Simulation summary

SrPbTi2O6 (strontium lead titanium oxide) (P4/mmm, tetragonal) was studied in DFT-PBE, where its volume equals 12.4 Å³/atom.
Within DFT-PBEsol, Ga3AlN4 (gallium aluminum nitride) (P3m1, trigonal) (at 10 gigapascals) is found to have a volume of 10.6 Å³/atom.
Ba3In2O6 (barium indium oxide) (I4/mmm, tetragonal) (biaxially strained by -0.8% in the (100) plane) was studied in DFT-PBEsol, where its volume equals 17.2 Å³/atom. In experiments on unstrained Ba3In2O6 (I4/mmm), the volume is 17.33 Å³/atom (diffraction).
Cd2Sn2S3Se (Cm, monoclinic) was studied in DFT-PBEsol, where its volume equals 22.4 Å³/atom.
Within DFT-PBEsol, MnN (P63mc) (+1% biaxial strain in the (0001) plane) is found to have a volume of 9.6 Å³/atom.
Within MACE-MPA-0 (machine-learned potential), lithium nickel oxide (LiNiO2) (C2/m, monoclinic) (biaxially strained by +1.5% in the (100) plane) is found to have a volume of 9.0 Å³/atom.
Y3BiO4Se2 (Amm2, orthorhombic) (biaxially strained by -0.5% in the (010) plane) was studied in PET-MAD-S 1.6 (machine-learned potential), where its volume equals 17.7 Å³/atom.
ScTaO4 (Cmc21) was studied in SevenNet-l3i5 (machine-learned potential), where its volume equals 13.1 Å³/atom.
Within SevenNet-0 (machine-learned potential), HfVO4 (hafnium vanadium oxide) (Pmmn, orthorhombic) (at 8 gigapascals) is found to have a volume of 10.3 Å³/atom.
SnGe (F-43m) (at 3 GPa) was studied in DFT-r2SCAN, where its volume equals 27.4 Å³/atom.
Within WC, Sr2TiTaO6 (strontium titanium tantalum oxide) (P4/mmm, tetragonal) (under uniaxial strain of +3% in the [100] direction) is found to have a volume of 12.7 Å³/atom.
Within DFT-r2SCAN, B2 VRu is found to have a volume of 13.3 Å³/atom. Experiment gives it a volume of 13.37 Å³/atom (diffraction).
Within DFT (LDA), PdNi (Pmmn) (spins ferromagnetic) is found to have a volume of 12.3 Å³/atom.
Within PET-OMat-S+D3(BJ) (machine-learned potential), WMo2S4Se2 (Cm, monoclinic) (under uniaxial strain of -1.5% in the [010] direction) is found to have a volume of 18.1 Å³/atom.
Within DFT-PBE, KAuZrS3 (Cmcm) is found to have a volume of 23.6 Å³/atom.
Si5GeN8 (Cc) (-1.6% uniaxial strain along [100]) was studied in DFT-r2SCAN, where its volume equals 10.6 Å³/atom.
Within DFT-PBE, zinc-blende copper(I) chloride (F-43m, cubic) is found to have a volume of 20.1 Å³/atom. Experiment gives it a volume of 19.90 Å³/atom (diffraction).
Ba2SrSn3O9 (barium strontium tin oxide) (P4/mmm, tetragonal) was studied in DFT-PBEsol, where its volume equals 13.8 Å³/atom.
Within r2SCAN+rVV10, V2OTeI2 (Pmm2) is found to have a volume of 23.0 Å³/atom.
HfTaC2 (hafnium tantalum carbide) (P4/mmm, tetragonal) was studied in DFT-PBE, where its volume equals 11.8 Å³/atom.
Ga4TeSeS2 (P3m1, trigonal) was studied in PBEsol+D3(BJ), where its volume equals 22.9 Å³/atom.
Ti10Ge5Si (Amm2) (+3% biaxial strain in the (100) plane) was studied in DFT-PBEsol, where its volume equals 16.3 Å³/atom.
Within DFT-PBE, HfWS5 (hafnium tungsten sulfide) (I4mm, tetragonal) (at 3 gigapascals) is found to have a volume of 32.9 Å³/atom.
Within DFT-PBEsol, RuNi2Si6 (ruthenium nickel silicide) (P-3m1, trigonal) is found to have a volume of 13.6 Å³/atom.